[r²SCAN] Cu₄I₃Cl [#215], under biaxial strain of -0.5% in the (001) plane: average volume per atom = 25 A^3/atom
[PET-OMat-S (machine-learned potential)] β-Sn [I41/amd], -1.2% uniaxial strain along [001]: average volume per atom = 28 A^3/atom [experimental value: unstrained Sn (I41/amd): volume 27.05 Å³/atom (diffraction)]
[PBEsol] In₂Rh₄CaBa [#10], under biaxial strain of +1.2% in the (001) plane: average volume per atom = 24 A^3/atom
[r²SCAN] Zr2TiNi4Si4 [Imm2]: average volume per atom = 14 A^3/atom
[PBEsol] Sr2ZnO2I2 [C2/m]: average volume per atom = 24 A^3/atom
[r²SCAN+D4] C₄O₂Se₄ [#14], under biaxial strain of +0.75% in the (010) plane: average volume per atom = 19 A^3/atom
[PET-OMAD-S (machine-learned potential)] BaSeBr [#71]: average volume per atom = 35 A^3/atom
[r²SCAN+D3(BJ)-ATM] La₂Mg₂Sb₂C [#139]: average volume per atom = 25 A^3/atom
[MACE-MPA-0 (machine-learned potential)] orthorhombic cesium lead tribromide [#62], -2.4% [010] uniaxial strain: average volume per atom = 41 A^3/atom [experimental value: unstrained CsPbBr3 (Pnma): volume 39.66 Å³/atom (293 K, diffraction)]
[r²SCAN] CdLi₂SiS₃Te [#8]: average volume per atom = 23 A^3/atom
[MACE-MPA-0 (machine-learned potential)] SnCa₂Ba [#63] (remark: doubtful: it relaxed to a cell whose proportions differ from the given one's by over 8%): average volume per atom = 40 A^3/atom
[M06-SX] SnRhZrLi [#216]: average volume per atom = 17 A^3/atom
[HISS] In₃Nb₅ [#65]: average volume per atom = 19 A^3/atom
[r²SCAN] Mg3TeSe2 [Immm], +2% biaxial strain in the (010) plane: average volume per atom = 23 A^3/atom
[PBEsol] CuMn₄V₅ [#123]: average volume per atom = 12 A^3/atom
[r²SCAN+rVV10] TiMo2TaTe8 [P-6m2]: average volume per atom = 27 A^3/atom
[HSE06] Ti3Pt4Bi4 [I-42m], -2% biaxial strain in the (100) plane: average volume per atom = 22 A^3/atom
[r²SCAN] VSc₂AsO₈ [#38]: average volume per atom = 13 A^3/atom
[HSE06] In4AlP4As [R3m], -1% biaxial strain in the (11-20) plane: average volume per atom = 25 A^3/atom
[PBEsol] In₅N₃Sb₂ [#160]: average volume per atom = 21 A^3/atom
[HSE06] TaLu₂N₃O [#71]: average volume per atom = 13 A^3/atom
[r²SCAN] Y2Mn3CoGa4 [P-4m2] (remark: not the ground state): average volume per atom = 18 A^3/atom
[PBEsol] Ga₂Ca₂O₅ [#46], under biaxial strain of -1% in the (001) plane: average volume per atom = 12 A^3/atom
[PBEsol] BaSrGeAs2 [P21]: average volume per atom = 29 A^3/atom
[PBEsol] Bi₂PdCs₂ [#63]: average volume per atom = 40 A^3/atom
[PET-MAD-S 1.6 (machine-learned potential)] SnTa₄C₂Se [#187], -1.5% [11̄00] uniaxial strain: average volume per atom = 15 A^3/atom
[r²SCAN+D3(BJ)] TiZrHfTe₆ [#8]: average volume per atom = 30 A^3/atom
[PBEsol] GaAlN₂ [#156], +2.4% [112̄0] uniaxial strain: average volume per atom = 11 A^3/atom
[PET-OMat-S+D3(BJ) (machine-learned potential)] TeAsBr [#156]: average volume per atom = 28 A^3/atom
[LDA] Bi₃Ba₆Se₂ [#139]: average volume per atom = 43 A^3/atom
[HISS] MnB₂GeO₆ [#148], ferromagnetic (0001) planes stacked antiferromagnetically: average volume per atom = 9 A^3/atom
[PBEsol] Au₂Sr₂AsSb [#187]: average volume per atom = 26 A^3/atom